Simulation summary

DFT (r2SCAN) gives Ga2 Mn1 Ni9 (P4/mmm, no. 123) a lowest E_f (antisite pair) of 0.12 eV.
DFT (r2SCAN) predicts that B3 C2 Pu2 (Cmmm, no. 65) has an elastic shear modulus of 84 GPa and a Young's modulus of 211 GPa.
r2SCAN+rVV10 predicts that Ag1 Ca3 Cu1 (Pmc2_1, no. 26) has an atomic volume of 27.1 Å³ per atom.
an optimally tuned hybrid with spin-orbit coupling gives monoclinic gallia a calculated E_gap of 5.12 eV. Measurements on it find a band gap of 4.9 eV (monoclinic).
DFT (r2SCAN) predicts that Ba2CrSbO6 (P63/mmc) has a maximum local magnetic moment of 2.32 μ_B, a magnetization of 0.00 T and a ferromagnetic stabilization energy relative to the lowest competing magnetic order of -73 meV per magnetic atom.
r2SCAN+U gives a neutral Si vacancy in Ca1 O6 Si2 V1 (C2/c, no. 15) a change in net spin moment caused by a single vacancy of 0.57 μ_B.
DFT (r2SCAN) predicts that Ga4 Li5 (P-3m1, no. 164) has a net magnetization of 0.00 μB per atom.
DFT (r2SCAN) gives Hg7 S16 Sr1 Zn8 (321) (P1, no. 1) a surface energy per unit area of 0.29 J/m^2.
r2SCAN+rVV10 predicts that Cr1 S8 Zr3 (R-3m, no. 166) has an interlayer slip barrier per unit area of 2.94 meV/Å² and a sliding barrier ΔE_slide (larger value if there are two inequivalent gaps) of 2.94 meV/Å².
DFT (r2SCAN) gives Al1 La3 Pd3 (010) (Cmcm, no. 63) a work function φ of 2.20 eV.
DFT (r2SCAN) predicts that YVB4 (Pbam) has an atomic volume of 10.0 Å³ per atom.
a learned potential, on slabs that it relaxed and DFT didn't predicts that Mn1 O9 Sr3 Ti2 (P-3m1, no. 164) has a ⟨γ⟩_Wulff (MLIP-relaxed slabs, not DFT-relaxed) of 1.429 J/m^2, a surface area share of the dominant form in the equilibrium morphology (slabs relaxed by ML potential, not DFT) of 25 %, a flatness of the Wulff polyhedron based on surface slabs relaxed only with a machine-learned force field of 1.03, an equilibrium morphology elongation (slabs optimised with an ML potential, not with DFT) of 1 and an equilibrium morphology sphericity (slabs optimised by ML potential, not by DFT) of 0.97.
hybrid DFT (HSE06) predicts that Mo1 O4 Zr1 (C2/m, no. 12) has a calculated minimum direct band gap of 1.17 eV and a bandgap calculated with spin–orbit coupling (SOC) of 0.69 eV.
HSE06 with spin-orbit coupling where it matters, at 300 K gives As1 Cu1 Ge1 Te1 (I2_12_12_1, no. 24) (carriers: holes) a valence-band DOS effective mass m_d* from HSE06 of 0.21 m_e.
DFT (r2SCAN) predicts that As2 Ge1 Te4 (R-3m, no. 166) has an atomic volume of 28.9 Å³ per atom.
hybrid DFT (HSE06) predicts that As1 Bi2 S2 (C2/m, no. 12) has a calculated minimum direct band gap of 0.63 eV and a bandgap calculated with spin–orbit coupling (SOC) of 0.07 eV.
r2SCAN+rVV10 gives chalcopyrite lithium indium telluride (110) a surface energy per unit area of 0.43 J/m^2.
r2SCAN+rVV10 predicts that Rb5 Se4 Tl1 (Pmmn, no. 59) has a net magnetization of 0.00 μB per atom.
hybrid DFT (HSE06) gives Cu1 Li1 O1 (I4/mmm, no. 139) an atomic volume of 11.4 Å³ per atom. Measurements on it find a volume of 11.50 Å³/atom (diffraction).
DFT (r2SCAN) gives Ba5 Pd6 (Cmmm, no. 65) a net magnetization of 0.00 μB per atom.
DFT (r2SCAN) gives the (101) surface of Zr2Fe (I4/mcm) a surface energy per unit area of 1.78 J/m^2.
r2SCAN+rVV10 gives Ge6 Ni4 Sc5 (012) (Immm, no. 71) (non-spin-polarized) a surface energy per unit area of 1.61 J/m^2.
r2SCAN+U gives CoO2 (cobalt dioxide) (Pnnm, no. 58) a net magnetization of 0.33 μB per atom.
DFT (r2SCAN) gives Pd2Cu5 (C2/c) a heat of formation of -0.08 eV/atom.
DFT (r2SCAN) predicts that the (10-10) surface of 2H-CuScO2 (P63/mmc) has a semi-local DFT electron affinity (EA) of 2.48 eV and a depth of the valence band maximum below the vacuum level in semilocal DFT of 5.06 eV.
DFT (r2SCAN) predicts that Ba7 K1 O32 W8 (103) (I-4, no. 82) has a surface energy per unit area of 0.51 J/m^2.
DFT (r2SCAN) gives BiZrO4 (P-1) an elastic shear modulus of 43 GPa and a Young's modulus of 114 GPa.
r2SCAN0 predicts that RbBa7Sr8O16 (C2/m) has a heat of formation of -2.68 eV/atom.
r2SCAN+rVV10 predicts that Tl3Co(NO2)6 (Fm-3) has a heat of formation of -0.55 eV/atom.
DFT (r2SCAN) gives the (11-20) surface of Nd3HoZr4O14 (R-3m) a surface energy per unit area of 1.36 J/m^2.
DFT (r2SCAN) gives Si2 Ti3 (221) (P4/mbm, no. 127) a work function φ of 4.23 eV.
r2SCAN+rVV10 predicts that the (201) surface of ZrB4 (P4/mbm) has a surface energy per unit area of 1.54 J/m^2.